tetragonal BaEu4Na (No. 123) was studied in r2SCAN meta-GGA, where its formation energy equals 0.01 eV/atom.
Within DFT (PBEsol), hexagonal Co2Ru3W (No. 187) is found to have a lowest optical phonon at the zone centre (negative if imaginary) of 73.16 cm⁻¹.
Within DFT (PBEsol), KLu2TaO6 (C2/m) is found to have a bulk modulus of 119 GPa.
orthorhombic ordered Nb0.5Ta0.5B (No. 26) was studied in DFT-LDA, where its density of states within about 0.2 eV of the Fermi level equals 0.205 states/eV per atom.
cubic PdPtTiY (No. 216) was studied in vdW-DF2 (remark: without LO-TO splitting), where its highest zone-center phonon frequency equals 174 cm-1.
tetragonal Ba2CaO6Ru (No. 87) was studied in DFT (PBEsol) (remark: not the ground state; without LO-TO splitting), where its highest zone-center phonon frequency equals 750 cm-1.
monoclinic P2S3SeZr4 (No. 6) was studied in DFT-LDA (remark: doubtful: it includes the strain energy of another functional's geometry), where its energy of mixing from Zr2PS2 and Zr2PSe2 in the R-3m structure equals 0.683 meV/atom.
Within MGGAC, monoclinic Cu2EuSn2 (No. 12) (in the unit cell of CaCu2Sn2) (remark: doubtful) is found to have a density of states within about 0.2 eV of the Fermi level of 0.901 states/eV per atom.
Within r2SCAN meta-GGA, Cs3H2F (Immm) (+1.5% biaxial strain in the (001) plane) is found to have an energy relative to the unstrained cell of 1.082 meV/atom and a mean in-plane stress, positive in tension of 0.374 GPa.
orthorhombic B2CuFe (No. 44) was studied in HSE06 hybrid DFT (remark: doubtful: a missing or small moment may come from starting with too little spin, or none), where its formation energy equals 0.65 eV/atom.
Within r2SCAN meta-GGA, tetragonal InPd6Ta (No. 123) is found to have a resistivity from phonons at 300 K (in the basal plane) of 14.34 μΩ cm, a resistivity from phonons at 300 K (along c) of 15.82 μΩ cm, an electron-phonon coupling constant λ of 0.073 and an electrons' mean free path at 300 K of 34.84 nm.
CuAg3Br4 (P-43m) was studied in DFT (PBEsol), where its hole mass (harmonic mean over directions) equals 0.448 m_e, its shear modulus (Hill average) equals 5.41 GPa, its Young's modulus (Hill average) equals 15.53 GPa, its highest zone-centre vibration of the computed cell equals 158.6 cm⁻¹, its energy of mixing from CuBr and AgBr in the F-43m structure equals 2.362 meV/atom and its Poisson's ratio (Hill average) equals 0.436.
rhombohedral BeHg6S2Se5 (No. 160) was studied in DFT (PBEsol) (remark: without LO-TO splitting), where its highest zone-center phonon frequency equals 516 cm-1.
Measurements on HfGeTe (P4/nmm) find a volume of 21.22 Å³/atom (diffraction). HfGeTe (P4/nmm) was studied in DFT (PBEsol), where its volume equals 20.7 Å³/atom.
When TiO2 (P42/mnm) is measured, the volume is 10.40 Å³/atom (diffraction). titanium(IV) oxide(B) (No. 12) was studied in GFN1-xTB (tight binding), where its volume equals 10.6 Å³/atom.
orthorhombic NbNi2 (No. 63) (biaxially strained by +1.6% in the (001) plane) was studied in DFT (PBEsol), where its volume equals 12.9 Å³/atom.